First-principles data

Formula, Space group, Case, expt., Functional, Remark, Result
In2PSb, R3m, -, -, DFT-PBE, -, volume 31.3 Å³/atom
elpasolite cesium sodium yttrium chloride, -, under 1.5 GPa, -, GLLB-SC, -, calculated smallest direct gap 8.640 eV
tetragonal tin tungsten oxide SnWO₅, No. 107, -, -, PET-OMat-S+D3(BJ) (machine-learned potential), -, volume 19.0 Å³/atom
tetragonal lanthanum antimonide La₂Sb, No. 139, -, "band gap = 0 eV (a metal, no gap)", BLYP, -, calculated band gap 0.00 eV
tetragonal Ca₄PBiO, No. 107, "biaxial ε∥ = +1%, (100) plane", -, PET-MAD-S 1.6 (machine-learned potential), without LO-TO splitting, highest zone-center phonon frequency 391 cm-1
orthorhombic potassium lithium gold oxide KLi₂AuO₂, No. 44, -, -, DFT-PBE, doubtful, hole mass (harmonic mean over directions) 2.014 m_e
cubic SnGeO₄, No. 216, -, -, PBEsol+U, doubtful, hole mass (harmonic mean over directions) 2.276 m_e
scheelite SrWO4, I41/a, -, -, DFT-PBEsol, -, volume 14.5 Å³/atom
PtPdGeSi, P21/m, -0.5% biaxial strain in the (001) plane, -, DFT-PBE, -, calculated band gap 0.00 eV
trigonal indium gallium aluminum nitride In₂GaAlN₄, No. 156, -, -, HSE06@PBE, -, calculated band gap 1.38 eV
monoclinic SrCuOS, No. 6, -2% [100] uniaxial strain, -, DFT (LDA), -, volume 16.6 Å³/atom
orthorhombic vanadium tungsten carbide VWC₂, No. 25, -, -, MACE-MPA-0 (machine-learned potential), -, lowest optical phonon at the zone centre (negative if imaginary) 175.1 cm⁻¹
orthorhombic zirconium tungsten titanium oxide ZrWTi₂O₈, No. 47, -, -, DFT-PBEsol, -, volume 11.2 Å³/atom
orthorhombic Y₃GeN₃O₂, No. 42, -, -, MACE-MPA-0 (machine-learned potential), without LO-TO splitting, highest zone-center phonon frequency 807 cm-1
trigonal copper indium aluminum oxide Cu₂InAlO₄, No. 164, "biaxial ε∥ = +0.8%, (0001) plane", -, DFT-PBEsol, -, volume 11.9 Å³/atom
wurtzite indium phosphide, No. 186, -, InP (F-43m): volume = 25.27 Å³/atom (diffraction), DFT (r2SCAN), -, volume 25.8 Å³/atom
orthorhombic barium scandium niobium oxide Ba₂ScNbO₆, No. 38, in the Sr₂ScNbO₆ lattice, -, DFT-PBEsol, doubtful, hole mass (harmonic mean over directions) 1.603 m_e
rhombohedral lithium vanadium niobium sulfide Li₂VNbS₆, No. 148, -, -, SevenNet-l3i5 (machine-learned potential), without LO-TO splitting, highest zone-center phonon frequency 404 cm-1
Ti3VO8, Immm, +1% uniaxial strain along [010], -, DFT-PBE, -, calculated band gap 0.00 eV
hexagonal tungsten molybdenum telluride WMoTe₄, No. 187, "biaxial ε∥ = -1.5%, (0001) plane", -, optB88-vdW, -, calculated band gap 0.75 eV
elpasolite Rb₂KCrF₆, -, -, -, DFT-PBE, -, calculated band gap 2.45 eV
Co4GeTi, P-6m2, -, -, DFT (r2SCAN), doubtful, density of states within about 0.2 eV of the Fermi level 1.211 states/eV per atom; spin polarisation near the Fermi level -45.90 %; largest spin moment on one atom 1.475 μB
rhombohedral Sb₂MnFeO₆, No. 146, -, -, DFT-PBEsol, -, volume 12.0 Å³/atom
InGa2AlO6, Cm, at 3 GPa, -, DFT-PBE, -, volume 11.3 Å³/atom
monoclinic yttrium scandium aluminum nitride YSc₂AlN₄, No. 8, Cm atomic arrangement with 54% mixed pairs, -, DFT-PBEsol, -, volume 11.3 Å³/atom
hexagonal Sc₂BN₃, No. 186, -, -, DFT (r2SCAN), -, density 3.312 g/cm³; mean distance to the nearest neighbour 1.828 Å; lattice constant a 3.318 Å; lattice constant c 15.01 Å; mean distance from the Sc site to its 4 nearest neighbours 2.056 Å
monoclinic Ni-Au-Ag compound Ni₂AuAg, No. 12, FM state, -, DFT-PBE, -, lattice constant a 8.842 Å; lattice constant b 2.773 Å; lattice constant c 4.815 Å; density 12.07 g/cm³; mean distance to the nearest neighbour 2.688 Å; β of the conventional cell 100.3 °
TaNb3C4, C2/m, at 3 GPa, -, DFT-PBE, -, volume 11.2 Å³/atom
InCrBr3, P21/c, -, -, DFT-PBEsol, -, lattice constant a 4.066 Å; lattice constant b 14.53 Å; lattice constant c 9.256 Å; density 4.952 g/cm³; mean distance to the nearest neighbour 2.626 Å; β of the conventional cell 94.16 °
cubic Si₅C₃, No. 215, in the Ge₅C₃ lattice, -, PET-MAD-S 1.6 (machine-learned potential), without LO-TO splitting, highest zone-center phonon frequency 630 cm-1
NiAs-type molybdenum mononitride, No. 194, -, -, SCAN, -, density of states within about 0.2 eV of the Fermi level 0.442 states/eV per atom
orthorhombic lithium metasilicate, No. 36, -, "formation enthalpy = -1649.5 kJ/mol (orthorhombic, 298.15 K)", MACE-MPA-0 (machine-learned potential), -, formation energy -2.67 eV/atom